[r2SCAN] MgMo3S4 (P-1), (010) surface: ionization potential = 4.89 eV
[r2SCAN] ZrNi4Zn (F-43m): formation energy = -0.40 eV per atom
[B3LYP] CdAlBiTe (cadmium aluminum bismuth telluride) (R3m, #160): formation energy = -0.45 eV per atom
[LDA] InSb2Te (P4/mmm): volume = 28.1 Å³ per atom
[r2SCAN+U] Sm₂MnTiO₆ (samarium manganese titanium oxide) (P2₁/c, #14) (remark: without scattering by spins): lattice thermal conductivity along a at 300 K by the Boltzmann equation in r2SCAN+U = 3.85 W/(m K), lattice thermal conductivity along b at 300 K by the Boltzmann equation in r2SCAN+U = 3.71 W/(m K), lattice thermal conductivity along c at 300 K by the Boltzmann equation in r2SCAN+U = 3.74 W/(m K), lattice thermal conductivity in its best direction at 300 K by the Boltzmann equation in r2SCAN+U = 3.94 W/(m K), mean lattice thermal conductivity with one isotope of each element at 300 K by the Boltzmann equation in r2SCAN+U = 3.83 W/(m K)
[Boltzmann equation in r2SCAN, with Ca's mass set to 87.6] calcium bismuth tantalate (Cmc2₁, #36), temperature: 300, mass of: Ca, mass: 87.6: mean lattice thermal conductivity at 300 K by the Boltzmann equation in r2SCAN, with one element's mass changed = 1.50 W/(m K), lattice thermal conductivity in its best direction at 300 K by the Boltzmann equation in r2SCAN, with one element's mass changed = 1.88 W/(m K), lattice thermal conductivity in its worst direction at 300 K by the Boltzmann equation in r2SCAN, with one element's mass changed = 0.82 W/(m K), ratio of the best direction's lattice thermal conductivity to the worst's at 300 K by the Boltzmann equation in r2SCAN, with one element's mass changed = 2.30, mean lattice thermal conductivity with one isotope of each element at 300 K by the Boltzmann equation in r2SCAN, with one element's mass changed = 1.50 W/(m K), mean width of the phonons, as a share of their frequency, at 300 K by the Boltzmann equation in r2SCAN, with one element's mass changed = 4.50 %
[r2SCAN] Ba₂SrUO₆ (barium strontium uranium oxide) (R-3, #148): theoretical band gap = 2.53 eV
[r2SCAN] GeMg₂P₄Si (I-4, #82): formation energy = -0.46 eV per atom
[r2SCAN] CsCl-type RuZr: spin polarisation of the current, negative for the minority spin = 0.00 %, lowest plasma frequency of any direction = 4.84 eV, highest plasma frequency of any direction = 4.84 eV, resistivity times mean free path = 17.4 10⁻¹⁶ Ω m², resistivity times mean free path, along the best axis = 17.4 10⁻¹⁶ Ω m², resistivity times mean free path, along the worst axis = 17.4 10⁻¹⁶ Ω m²
[r2SCAN+U] Ba₂MnO₆Te (Fm-3m, #225): largest atomic moment = 4.22 μB, magnetisation = 0.00 T, lead of parallel spins over the best other order = -31 meV per magnetic atom [measured: ordered moment 4.34 μB (for Mn, 2.1 K, neutron powder diffraction)]
[r2SCAN] TaW intermetallic (Pm-3m, #221), (211) surface plane: surface energy = 3.44 J/m²
[r2SCAN] B2 nickel monosilicide: bulk modulus = 201 GPa [measured: NiSi (Pnma): bulk modulus 165 GPa (powder, 300 K, synchrotron X-ray diffraction in a diamond anvil cell)]
[r2SCANh] Mg₄HgS₅ (magnesium mercury sulfide) (R3m, #160): theoretical band gap = 2.30 eV
[Boltzmann equation in r2SCAN] Mg₃CrN₄ (magnesium chromium nitride) (Pmn2₁, #31): share of the lattice thermal conductivity that is tunnelling between modes at 300 K by the Boltzmann equation in r2SCAN = 1.31 %, ratio of the best direction's lattice thermal conductivity to the worst's at 300 K by the Boltzmann equation in r2SCAN = 1.27, lattice thermal conductivity in its worst direction at 300 K by the Boltzmann equation in r2SCAN = 23.26 W/(m K), mean width of the phonons, as a share of their frequency, at 300 K by the Boltzmann equation in r2SCAN = 0.80 %, mean lattice thermal conductivity in r2SCAN at 300 K = 27.3 W/(m K)
[Boltzmann equation in the hybrid HSE06+D3] Sb₂SnTe₄ (R-3m, #166), temperature: 300: mean width of the phonons, as a share of their frequency, at 300 K by the Boltzmann equation in HSE06 = 2.61 %, share of the lattice thermal conductivity that is tunnelling between modes at 300 K by the Boltzmann equation in HSE06 = 12.73 %
[r2SCAN] Mg4ZnO5 (C2/m): theoretical band gap = 4.37 eV
[PBEsol, with HSE06's band energies] ilmenite-type LiNbO3 (R-3): acoustic phonons' share of the holes' resistance, to the nearest 5% = 5 %, momentum relaxation time of holes = 10 fs, hole mobility along c, where the crystal is tetragonal, trigonal or hexagonal = 6 cm²/(V s), hole mobility from full matrix elements, along the best axis = 10 cm²/(V s), size of the Seebeck coefficient with 10¹⁸ holes per cm³, by that model = 690 μV/K, holes' density-of-states mass on HSE06's bands = 7.36 mₑ
[r2SCAN] Ti₃TaC₄ (titanium tantalum carbide) (Pm-3m, #221): spin polarisation of the current, negative for the minority spin = 0.00 %, lowest plasma frequency of any direction = 5.21 eV, highest plasma frequency of any direction = 5.21 eV, resistivity times mean free path = 13.2 10⁻¹⁶ Ω m², resistivity times mean free path, along the best axis = 13.2 10⁻¹⁶ Ω m², resistivity times mean free path, along the worst axis = 13.2 10⁻¹⁶ Ω m²
[Boltzmann equation in r2SCAN+rVV10] Y₅BiP₄ (yttrium bismuth phosphide) (I4/m, #87), temperature: 300: mean width of the phonons, as a share of their frequency, at 300 K by the Boltzmann equation in r2SCAN = 0.84 %, share of the lattice thermal conductivity that is tunnelling between modes at 300 K by the Boltzmann equation in r2SCAN = 1.50 %
[r2SCAN+rVV10] bismuth thiophosphate (Ibca, #73): density = 4.27 g/cm³, energy above competing phases = -29 meV/atom, cohesive energy = 3.45 eV/atom [measured: density 4.18 g/cm³ (single crystal, directly measured density)]
[r2SCAN] SrAuP (strontium gold phosphide) (P6₃/mmc, #194): formation energy = -1.05 eV per atom
[r2SCAN] Ba₆Pd₂Ag intermetallic (P-31m, #162): resistivity at 300 K of a square wire 8 nm wide in r2SCAN = 76.6 μΩ cm
[r2SCAN+rVV10] Pb₄S₄SnTe (11-20) (R3m, #160) (remark: perhaps lowered by a distortion): surface energy = 0.53 J/m²
[r2SCAN] HfZr₂N₃ (hafnium zirconium nitride) (P-3m1, #164): logarithmic mean energy of the phonons that couple in r2SCAN = 27.5 meV, London penetration depth without defects in r2SCAN = 33 nm, coherence length without defects in r2SCAN = 52 nm, spread of the superconducting gap over the Fermi surface in r2SCAN = 45 %, product of λ and the phonons' mean square energy in r2SCAN = 1199 meV²
[r2SCAN] K2SiN2 (Ibam): bulk modulus = 46 GPa
[MPB, on r2SCAN+rVV10 with the gap of HSE06] chalcopyrite BeSiAs2 (I-42d): least pitch of two waveguides at 1550 nm = 1173 nm
[r2SCAN+rVV10] GeAs2S6 (R3): bulk modulus = 25 GPa
[r2SCAN+U] olivine AsLiMgO₄: lattice thermal conductivity along a at 300 K by the Boltzmann equation in r2SCAN+U = 2.48 W/(m K), lattice thermal conductivity along b at 300 K by the Boltzmann equation in r2SCAN+U = 4.02 W/(m K), lattice thermal conductivity along c at 300 K by the Boltzmann equation in r2SCAN+U = 3.74 W/(m K), lattice thermal conductivity in its best direction at 300 K by the Boltzmann equation in r2SCAN+U = 4.02 W/(m K), free path beyond which half of the heat is carried at 300 K by the Boltzmann equation in r2SCAN+U = 21.2 nm, mean lattice thermal conductivity with one isotope of each element at 300 K by the Boltzmann equation in r2SCAN+U = 3.43 W/(m K)
[r2SCAN] YTaN2 (Pnma), (102) surface: surface energy = 2.14 J/m²
[Boltzmann equation in PBEsol] OSrTeZn (P6₃mc, #186), temperature: 300: mean lattice thermal conductivity at 300 K by the Boltzmann equation in PBEsol = 4.17 W/(m K), lattice thermal conductivity in its worst direction at 300 K by the Boltzmann equation in PBEsol = 1.96 W/(m K), ratio of the best direction's lattice thermal conductivity to the worst's at 300 K by the Boltzmann equation in PBEsol = 2.69, mean width of the phonons, as a share of their frequency, at 300 K by the Boltzmann equation in PBEsol = 1.66 %, share of the lattice thermal conductivity that is tunnelling between modes at 300 K by the Boltzmann equation in PBEsol = 1.63 %
[r2SCAN+U] Fe₂Mo₆O₂₄Rb₂Ti (P-1, #2): density = 3.74 g/cm³, energy above competing phases = 0 meV/atom
[r2SCAN] Ge3Te4 (R3m): volume = 31.3 Å³ per atom